Compound & Space group & Functional & net magnetization [μ_B/atom] & measured \\
\hline
Fe3C-type Pt3Si & - & r2SCAN meta-GGA & 0.0 & - \\
SrCu2Sn2 & C2/m, #12 & r2SCAN meta-GGA & 0.0 & - \\
PdAg2 & P-3m1 & r2SCAN meta-GGA & 0.0 & - \\
Fe3CoGa & Cm & r2SCAN meta-GGA & 1.9 & - \\
Fe2NiSi & F-43m & r2SCAN meta-GGA & 1.4 & saturation moment per atom = 1.025 μB (inverse Heusler, Hg2CuTi type, SQUID magnetometry) \\
V10Ge3Si3 & Fmm2, #42 & r2SCAN meta-GGA & 0.0 & - \\
Ga4SiO8 & C2/m, #12 & r2SCAN meta-GGA & 0.0 & - \\
hexagonal LiBH4 & P63mc & r2SCAN meta-GGA & 0.0 & - \\
YTe2 & P4/nmm, #129 & r2SCAN+rVV10 & 0.0 & - \\
MnFePd6 & P4/mmm, #123 & r2SCAN meta-GGA & 1.2 & - \\
hexagonal Mg2Ni & P6_222, #180 & r2SCAN meta-GGA & 0.0 & - \\
La2InO2 & I4/mmm, #139 & r2SCAN meta-GGA & 0.0 & - \\